According to PBEsol, thortveitite-type In2Ge2O7 (-1.5% [001] uniaxial strain) has a V/N of 13.0 Å³ per atom. In experiments on unstrained In2Ge2O7 (C2/m), the volume is 12.54 Å³/atom (diffraction).
At the PBE level, cubic perovskite YAlO3 shows a V/N of 10.3 Å³ per atom. When YAlO3 (P63/mmc) is measured, the volume is 12.34 Å³/atom (diffraction).